{"formula": "δ-Al3Pd2", "case": "(11-20) in-plane biaxial strain of -1%", "xc": "MVS", "theoretical band gap Eg [eV]": 0.00}
{"formula": "B2PAs", "sg": "P-4m2", "case": "(100) in-plane biaxial strain of -0.75%", "xc": "DFT-PBEsol", "theoretical band gap Eg [eV]": 0.90}
{"formula": "pucherite (VBiO4)", "xc": "RS-DDH+SOC", "theoretical band gap Eg [eV]": 3.71}
{"formula": "cubic ZnTe", "xc": "DD-RSH-CAM", "theoretical band gap Eg [eV]": 2.60, "experimental value": "band gap 2.26 eV (cubic, 300 K)"}
{"formula": "ZrSe2I2", "sg": "C2/m", "xc": "evGW@r2SCAN", "theoretical band gap Eg [eV]": 2.58}
{"formula": "InBaSiF", "sg": "P4/nmm", "xc": "hybrid DFT (HSE06)", "theoretical band gap Eg [eV]": 0.00}
{"formula": "ordered AgScS1.5Se0.5", "sg": "C2", "case": "(001) in-plane biaxial strain of +1%", "xc": "DFT (LDA)", "theoretical band gap Eg [eV]": 1.62}
{"formula": "HgCuAs", "sg": "P63mc", "xc": "hybrid DFT (HSE06)", "remark": "doubtful: it relaxed to a cell whose proportions differ from the given one's by over 8%", "theoretical band gap Eg [eV]": 0.00}
{"formula": "RbH2SI", "sg": "Pmma", "xc": "mBEEF", "theoretical band gap Eg [eV]": 4.32}
{"formula": "SnCdCu2S2Te2", "sg": "Fmm2", "case": "at 2 gigapascals", "xc": "HSE12s", "theoretical band gap Eg [eV]": 0.69}
{"formula": "AgCaAs", "sg": "F-43m", "xc": "TASK", "theoretical band gap Eg [eV]": 0.68}
{"formula": "HfMoSi4C6", "sg": "Pmm2", "xc": "hybrid DFT (HSE06)", "theoretical band gap Eg [eV]": 0.00}
{"formula": "VCu2RbS4", "sg": "Ama2", "case": "[100], [010] shear strain component = +4.5%", "xc": "hybrid DFT (HSE06)", "theoretical band gap Eg [eV]": 2.18, "experimental value": "unstrained VCu2RbS4 (Ama2): band gap 1.45 eV (optical measurement)"}
{"formula": "Zn2BaSi2", "sg": "P-3m1", "xc": "hybrid DFT (HSE06)", "theoretical band gap Eg [eV]": 0.00}
{"formula": "AlNiCoNb", "sg": "F-43m", "case": "uniaxial strain ε = -1% along [111]", "xc": "DFT (r2SCAN)", "theoretical band gap Eg [eV]": 0.00}
{"formula": "ZrTa2Si2C5", "sg": "P3m1", "xc": "hybrid DFT (HSE06)", "theoretical band gap Eg [eV]": 0.00}
{"formula": "MgCdTeS", "sg": "Pm", "case": "+1.8% shear strain between [001] and [010]", "xc": "hybrid DFT (HSE06)", "theoretical band gap Eg [eV]": 1.89}
{"formula": "Al2In5As4P3", "sg": "R3m", "case": "[1-100], [0001] shear strain component = +6.75%", "xc": "AK13", "theoretical band gap Eg [eV]": 1.23}
{"formula": "delafossite AgAlO2", "sg": "R-3m", "xc": "hybrid DFT (HSE06)", "theoretical band gap Eg [eV]": 2.83, "experimental value": "optical gap 3.6 eV (powder, diffuse reflectance)"}
{"formula": "CdSiN2", "sg": "I-42d", "case": "at 20 GPa", "xc": "HISS+SOC", "theoretical band gap Eg [eV]": 4.36}
{"formula": "Ruddlesden-Popper TiSr2O4", "xc": "DFT-PBEsol", "theoretical band gap Eg [eV]": 1.97, "experimental value": "band gap 3.33 eV (Ruddlesden-Popper n=1 layered perovskite, tetragonal, powder, UV-Vis diffuse reflectance)"}
{"formula": "Al3P2Sb", "sg": "Cm", "case": "cell parameters taken from Ga3P2Sb", "xc": "AM05", "theoretical band gap Eg [eV]": 0.54}
{"formula": "ordered Cd0.75Zn0.25O", "sg": "P-43m", "case": "(110) in-plane biaxial strain of -0.5%", "xc": "HISS", "theoretical band gap Eg [eV]": 2.02, "experimental value": "unstrained Cd0.75Zn0.25O (alloy, Fm-3m): optical gap 2.8 eV"}
{"formula": "Zr2HfO6", "sg": "Cm", "xc": "DFT (LDA)", "theoretical band gap Eg [eV]": 3.85}
{"formula": "Pb3SrTe4", "sg": "Cmmm", "xc": "mBJ", "theoretical band gap Eg [eV]": 1.39}
{"formula": "YMgCa2", "sg": "P4mm", "xc": "HISS+SOC", "theoretical band gap Eg [eV]": 0.00}
{"formula": "MgGeN2", "sg": "R-3m", "case": "(10-10) in-plane biaxial strain of -1.5%", "xc": "PBEsol+D3(BJ)", "theoretical band gap Eg [eV]": 2.41, "experimental value": "MgGeN2 (Pna21): band gap 4.28 eV (film, optical transmittance)"}
{"formula": "GaTi4Ge", "sg": "P4/mmm", "case": "cell parameters taken from V4GaGe", "xc": "DFT (r2SCAN)", "theoretical band gap Eg [eV]": 0.00}
{"formula": "γ-InSe", "sg": "R3m", "case": "at 4 gigapascals", "xc": "revM06", "theoretical band gap Eg [eV]": 2.66, "experimental value": "InSe (γ, R3m) at ambient pressure: band gap 1.25 eV (single crystal, 298 K, PL peak energy, exfoliated multilayer flake about 20 nm thick, photoluminescence)"}
{"formula": "ZrS2", "sg": "P63mc", "case": "under biaxial strain of -4.5% in the (0001) plane, other dimensions fixed", "xc": "rSCAN", "theoretical band gap Eg [eV]": 0.85, "experimental value": "unstrained ZrS2 (phase not stated): band gap 1.68 eV (single crystal, 298 K, indirect, E perpendicular to c, optical transmission)"}
{"formula": "ZrTiS4", "sg": "Imma", "xc": "SCAN", "theoretical band gap Eg [eV]": 0.16}
{"formula": "InAlPAs", "sg": "R3m", "case": "+2% biaxial strain in the (0001) plane", "xc": "PBEsol+D3(BJ)", "theoretical band gap Eg [eV]": 1.11}